DFT results

cubic copper(I) oxide in Pn-3m, no. 224, +3% biaxial strain in the (111) plane
functional: rigid-ion Morse (force field)
volume: 13.3 Å³/atom
experimental value: unstrained Cu2O (Pn-3m): volume 12.97 Å³/atom (diffraction)